Calculated properties

Q: What does HSEsol give for tetragonal Sr2CuO2Cl2 (space group I4/mmm, no. 139)?
A: The heat of formation is -2.3 eV atom⁻¹.

Q: What does r²SCAN0 give for ZnAl2O4 spinel?
A: The calculated band gap is 7.3 eV.

Task: estimate the rVV10 result for antifluorite Mg2Sn (space group Fm-3m).
Answer: elastic tensor component C33 66.3 GPa, elastic tensor component C44 29.7 GPa and elastic tensor component C66 29.7 GPa
As measured, it has a C44 of 36.6 GPa (sound velocities).

Task: estimate the LAK result for FeV2O4 (space group Fd-3m).
Answer: heat of formation -2.4 eV atom⁻¹